Crystal, Space group, Case, Theory, Remark, Result, experiment
rhombohedral YCa2SbO6, R3, -, SG4, -, electron effective mass m* 0.46 m_0, -
L12 Pt3Sn, Pm-3m, -, PET-MAD-S 1.6 (machine-learned potential), -, ΔHf -0.39 eV atom⁻¹, "formation enthalpy = -0.52 eV per atom (give or take 0.022, at 298 K, by direct calorimetry)"
tetragonal Mo2Ge3, I4/mmm, -, optPBE-vdW, -, ΔHf 0.06 eV atom⁻¹, -
Rb2PdHg2Cl8, C2/m, +2.25% shear strain between [010] and [001], DFT (r2SCAN), -, lowest optical phonon frequency at Γ (imaginary shown as negative) 21.08 cm-1; direction-averaged optical dielectric constant 3.193; static refractive index n(0) averaged over directions 1.787, -
CsKPdH2, I4mm, -, DFT (LDA), -, polycrystalline shear modulus in the Voigt-Reuss-Hill approximation 6.22 GPa; isotropic Young's modulus in the Voigt–Reuss–Hill (VRH) scheme 16.82 GPa; single-crystal elastic constant C11 31.34 GPa; single-crystal elastic constant C12 17.37 GPa; single-crystal elastic constant C13 12.99 GPa, -
ScGa2AlN4, Cmmm, +2% biaxial strain in the (010) plane, DFT (r2SCAN), without LO-TO splitting, highest phonon wavenumber at q = 0 (without LO–TO splitting) 698 cm-1, -
In2Ga2PAs3, R3m, at 4 GPa, PET-OMAD-S (machine-learned potential), -, volume per atom 23.4 Å3/atom, -
Zr3C, C2/m, -, DFT (r2SCAN), -, volume per atom 19.3 Å3/atom, -
orthorhombic calcium trisulfide, Aea2, biaxially strained by -1.5% in the (001) plane, DFT (r2SCAN), without LO-TO splitting, highest phonon wavenumber at q = 0 (without LO–TO splitting) 494 cm-1, -
ScAlSb2S6, R3m, -, MS1, doubtful: it includes the strain energy of another functional's geometry, ΔHf -0.82 eV atom⁻¹, -
stishovite (SiO2), P42/mnm, -, DFT (r2SCAN), without LO-TO splitting, highest phonon wavenumber at q = 0 (without LO–TO splitting) 958 cm-1, highest zone-centre phonon = 966.2 cm⁻¹ (Raman)
orthorhombic BaSr2CaS4, Cmmm, -, CAM-B3LYP, -, volume per atom 28.0 Å3/atom, -